Simulation summary

| formula | space group | functional | result | experiment |
|---|---|---|---|---|
| SrBaHf2O6 | Fm-3m | DFT (PBE) | ρ_calc 7.782 g/cc; nearest-neighbor distance averaged over all atoms 2.256 Å; unit cell dimension a 8.333 Å; mean distance between the hafnium site and the 6 closest atoms 2.083 Å | - |
| Al4Ga3Sb5As2 | R3m | DFT (PBEsol) | ρ_calc 4.662 g/cc; nearest-neighbor distance averaged over all atoms 2.579 Å; unit cell dimension a 4.262 Å; lattice constant c 73.06 Å; mean distance between the antimony site and the 4 closest atoms 2.642 Å | - |
| wurtzite GaAs | P63mc | DFT (PBEsol) | ρ_calc 5.219 g/cc; nearest-neighbor distance averaged over all atoms 2.461 Å; unit cell dimension a 4.011 Å; lattice constant c 6.607 Å; min. NN distance for Ga 2.461 Å | a = 3.989, c = 6.564 Å (powder); GaAs (F-43m): density 5.3161 g/cm³ (298 K, given as specific gravity) |
| CoNiB2 | P4/mmm | DFT (PBE) | ρ_calc 7.372 g/cc; nearest-neighbor distance averaged over all atoms 2.149 Å; unit cell dimension a 2.513 Å; lattice constant c 4.966 Å; mean distance between the boron site and the 14 closest atoms 2.312 Å | - |
| ZnCdGa4O8 | F-43m | DFT (r2SCAN) | ρ_calc 6.316 g/cc; nearest-neighbor distance averaged over all atoms 2.005 Å; unit cell dimension a 8.504 Å; mean distance between the gallium site and the 6 closest atoms 2.007 Å | - |
| ruthenium vanadium oxide (RuVO4) | Cmmm | DFT (PBE) | ρ_calc 5.838 g/cc; nearest-neighbor distance averaged over all atoms 1.923 Å; unit cell dimension a 6.580 Å; unit-cell edge length b 6.673 Å; lattice constant c 2.799 Å; mean distance between the ruthenium site and the 6 closest atoms 1.996 Å | - |
| Cd2Zn2STe3 | Cm | DFT (PBEsol) | ρ_calc 5.662 g/cc; nearest-neighbor distance averaged over all atoms 2.543 Å; unit cell dimension a 14.36 Å; unit-cell edge length b 4.281 Å; lattice constant c 7.470 Å; interaxial angle β in the conventional cell 100.2 deg | - |
| NiP2TiSe6 | C2 | rev-vdW-DF2 | ρ_calc 4.708 g/cc; nearest-neighbor distance averaged over all atoms 2.279 Å; unit cell dimension a 6.174 Å; unit-cell edge length b 10.99 Å; lattice constant c 6.918 Å; interaxial angle β in the conventional cell 105.2 deg | - |
| intermetallic Ta2RuCu | P4mm | DFT (PBEsol) | ρ_calc 14.47 g/cc; nearest-neighbor distance averaged over all atoms 2.643 Å; unit cell dimension a 3.194 Å; lattice constant c 5.919 Å; mean distance between the tantalum site and the 14 closest atoms 2.912 Å | - |
| zinc-blende aluminium phosphide | - | DFT (PBEsol) | ρ_calc 2.353 g/cc; nearest-neighbor distance averaged over all atoms 2.368 Å; unit cell dimension a 5.469 Å; mean distance between the aluminum site and the 4 closest atoms 2.368 Å | density 2.42 g/cm³ (zincblende, 298 K), a = 5.463 Å |
| SrCaO2 | P4/mmm | DFT (PBEsol) | ρ_calc 4.334 g/cc; nearest-neighbor distance averaged over all atoms 2.481 Å; unit cell dimension a 3.512 Å; lattice constant c 4.961 Å; min. NN distance for Ca 2.481 Å | - |
| calcium bismuth oxide (CaBiO3) | P21/c | DFT (r2SCAN) | ρ_calc 6.826 g/cc; nearest-neighbor distance averaged over all atoms 2.185 Å; unit cell dimension a 5.757 Å; unit-cell edge length b 6.028 Å; lattice constant c 10.10 Å; interaxial angle β in the conventional cell 124.4 deg | - |